First-principles data

Experimentally, RbI (Fm-3m) has a band gap of 6.1 eV (rocksalt). Calculations on rock-salt RbI [Fm-3m, No. 225] (geometry optimized at the r²SCAN+rVV10 level) with PBE0 yield a calculated least direct gap of 5.62 eV.

Calculations on Sc3CrO6 [R-3, No. 148] with r2SCAN0 yield an energy of formation of -3.63 eV/atom.

When RuGa (Pm-3m) is measured, the formation enthalpy is -70.8 kJ/mol, or -0.3669 eV/atom (powder, high-temperature direct synthesis calorimetry). Calculations on B2 RuGa [Pm-3m, No. 221] with vdW-DF-cx yield an energy of formation of -0.28 eV/atom.

In experiments on WSi2 (I4/mmm), the volume is 13.48 Å³/atom (diffraction). Calculations on tetragonal WSi2 with r2SCAN meta-GGA yield a volume of 13.4 Å³/atom.

Experimentally, TlPbI3 (Cmcm) has a volume of 40.81 Å³/atom (diffraction). Calculations on TlPbI3 [Cmcm, No. 63] with r2SCAN+D4 yield a volume of 41.8 Å³/atom.

As measured, Cu3NbSe4 (P-43m) has a = 5.655 Å (powder XRD). With r2SCAN meta-GGA, we obtain for sulvanite Cu3NbSe4 [P-43m] a lattice constant a of 5.664 Å.

Calculations on BiTeI [P3m1, No. 156] with BLYP (remark: it relaxed far from the starting structure; the highest of several in any direction) yield a LO phonon at Γ of 136 cm⁻¹.

With revPBE+D3, we obtain for BaMnO3 [P63mc] (remark: in its own antiferromagnetic order) a net moment of 0.00 μB/atom.

With G0W0 from r2SCAN, we obtain for Bi3(TeO6)(BO3) [P63, No. 173] (using the r²SCAN-relaxed structure) a calculated band gap of 4.50 eV.

Measurements on Bi2WO6 (Pca21) find a formation enthalpy of -1441 kJ/mol (oxide-melt solution calorimetry). Calculations on russellite Bi2WO6 with vdW-DF2 yield an energy of formation of -1.98 eV/atom.

Experimentally, SrB4O7 (Pmn21) has a volume of 8.37 Å³/atom (diffraction). With DFT (PBE), we obtain for SrB4O7 [Pmn21, No. 31] a volume of 8.6 Å³/atom.

Experiment gives Rh (Fm-3m) a C44 of 184 GPa (fcc, 300 K). With r2SCAN+rVV10, we obtain for face-centered cubic Rh an elastic constant C33 of 464 GPa, an elastic constant C44 of 205 GPa and an elastic constant C66 of 205 GPa.